Computed values

AgCa2AlTe4 (silver calcium aluminum telluride) [I-42m, no. 121] by DFT (r2SCAN) -> θD^el 102.1 K
CsLi2Cl3 (cesium lithium chloride) [P-4m2, no. 115] by hybrid DFT (HSE06) (remark: doubtful: two programs disagree under PBEsol) -> electron effective mass m* 0.42 mₑ
Ta3Ti2W3 intermetallic [Immm, no. 71] by DFT (r2SCAN) -> longest W–X distance (X = first-shell neighbor) 2.811 Å
HfMoN2 (hafnium molybdenum nitride) [P-6m2, no. 187], (10-10)-plane biaxial strain: -2.25% by DFT (r2SCAN) -> atomic volume 10.8 Å³ per atom
Se2Br [C2/m], on the lattice of Se2Cl by GW (G0W0 from r2SCAN) -> calculated smallest direct gap 1.599 eV
Zr3Ir2Cu intermetallic [Cmmm, no. 65] by SevenNet-l3i5 (machine-learned potential) (remark: doubtful: it relaxed to a cell whose proportions differ from the given one's by over 8%) -> heat of formation -0.58 eV/atom
Ni7Ge (nickel germanide) [P-6m2, no. 187], (0001)-plane biaxial strain: +2.4% by DFT-PBEsol -> D(E) averaged from about 0.2 eV below to about 0.2 eV above EF 1.592 states/eV per atom, spin polarization near the Fermi level -63.46 %, highest spin magnetic moment among all atomic sites 0.599 Bohr magnetons, total energy per atom referenced to zero strain 14.01 meV per atom, half-trace of the in-plane stress tensor (compression negative) 8.183 GPa
Cr6AlP (chromium aluminum phosphide) [Pm-3, no. 200] by HSEsol -> bulk elastic modulus 287 GPa
ordered Sr0.5Ca0.5SO4 [R-3, no. 148] by DFT (r2SCAN) -> atomic volume 12.9 Å³ per atom
MgCdZn5O7 (magnesium cadmium zinc oxide) [R3m, no. 160] by MACE-MPA-0 (machine-learned potential) -> heat of formation -1.66 eV/atom
Al6Si5 (aluminum silicide) [R-3c, no. 167] by MACE-MPA-0 (machine-learned potential) -> single-crystal elastic constant C44 19.45 GPa, Poisson's ratio νH in the Hill approximation 0.371, longitudinal wave velocity of the polycrystalline aggregate 6.558 km/s, transverse elastic wave velocity in the polycrystal 2.967 km/s, θD^el 371.4 K
Fe2CoAl2Ga2 intermetallic [Fmmm, no. 69], (001)-plane biaxial strain: -4.5% by PET-OMAD-S (machine-learned potential) -> atomic volume 11.9 Å³ per atom
zinc blende tantalum nitride by DFT-PBEsol -> D(E) averaged from about 0.2 eV below to about 0.2 eV above EF 0.657 states/eV per atom, average electron speed at the Fermi level 4.045 10⁵ m/s, relative energy E_rel vs. the WC-type polymorph 545.1 meV per atom
CsKMgPb intermetallic [Ama2, no. 40] by hybrid DFT (HSE06) -> calculated band gap 0.20 eV
AgAuCu3In intermetallic [P-3m1, no. 164], P-3m1 chemical order, 100% hetero-pairs by OFR2 -> D(E) averaged from about 0.4 eV below to about 0.4 eV above EF 0.301 states/eV per atom
xenon dibromide [I4/mmm, no. 139] by r2SCAN+D3(BJ) (remark: doubtful) -> electron effective mass m* 0.70 mₑ
TaAg5Zn4 [P4/mmm] by hybrid DFT (HSE06) -> D(E) averaged from about 0.2 eV below to about 0.2 eV above EF 0.303 states/eV per atom
TaW2C2 (tantalum tungsten carbide) [R-3m, no. 166] by MACE-MPA-0 (machine-learned potential) -> atomic volume 12.0 Å³ per atom
cesium hydrosulfide [P21/m, no. 11] by vdW-DF2 -> atomic volume 32.4 Å³ per atom
GeOTi3 [Pm-3m, no. 221], lattice parameters set to Ti3PbO values by hybrid DFT (HSE06) -> calculated band gap 0.00 eV
Pb3SnSe2Te2 [P4mm] by hybrid DFT (HSE06) -> calculated band gap 0.68 eV
WIrCoCu intermetallic [F-43m, no. 216], at 6 gigapascals by r2SCAN-L -> net magnetic moment μ 0.28 μ_B/atom
HfSnS2Te2 [P-3m1], +1% biaxial strain in the (0001) plane by r2SCAN-L -> D(E) averaged from about 0.2 eV below to about 0.2 eV above EF 0.167 states/eV per atom
Sb2S2Se [R3m] by B1WC -> calculated band gap 0.67 eV [expt.: Sb2S2Se (alloy, Pnma): band gap 1.42 eV (film, optical transmission)]